formula & symmetry & system & measured & theory & computed VBM–CBM gap [eV] \\
\hline
CoCuLu2O6 & No. 14 & - & - & r²SCAN & 0.38 \\
CuThAsO & No. 129 & - & - & r2SCAN+rVV10 & 0.00 \\
Hf2SiO6 & P-1 & - & - & r²SCAN & 5.42 \\
Cd2P3Cl & No. 15 & - & band gap = 1.87 eV (powder) & r2SCANh & 2.00 \\
NbBa2TlO6 & No. 12 & - & - & DD-r2SCANH with spin-orbit coupling & 4.08 \\
USc2O6 & No. 136 & - & - & PBE & 1.93 \\
Au3RbCs2 & No. 164 & - & - & r²SCAN & 2.37 \\
TlRbTe2 & No. 119 & - & - & HSE06 & 0.55 \\
In3Tl3Rb4 & No. 44 & - & - & r2SCAN+rVV10 & 0.00 \\
BaGeF6 & No. 166 & - & - & PBE & 5.66 \\
β-SnSe & No. 63 & - & SnSe (orthorhombic layered, Pnma): band gap = 0.98 eV (80 K, optical absorption) & vdW-DF-cx & 0.11 \\
Co2NiS2 & No. 5 & - & - & r²SCAN & 0.00 \\
VTlK2O4 & No. 37 & - & - & HSE06 & 2.81 \\
W7Al2 & P-3m1 & - & - & r²SCAN & 0.00 \\
TaCsF6 & No. 148 & - & - & PBE0 & 9.46 \\
Rb3PO4 & I-42m & - & - & HSE06 & 4.90 \\
AlAgCs2F6 & No. 225 & - & - & r²SCAN & 4.18 \\
RhRuMnGe & No. 129 & - & - & r²SCAN & 0.00 \\
RhAgP2Se6 & No. 163 & - & - & an optimally tuned hybrid with spin-orbit coupling & 1.56 \\
LiNaGeO3 & No. 12 & - & - & HSE06 & 5.83 \\
ordered PdSe0.5S1.5 & No. 4 & - & - & r2SCAN+rVV10 & 0.09 \\
Tl2BrCl & R-3m & start: r²SCAN & - & GW (G₀W₀@r2SCAN) & 3.91 \\
MoLi2O4 & No. 227 & - & - & HSE06 & 5.47 \\
hexagonal Li2O2 & No. 194 & - & optical gap = 3.0 eV (powder, 295 K, UV/Vis diffuse reflectance) & r2SCANh & 4.08 \\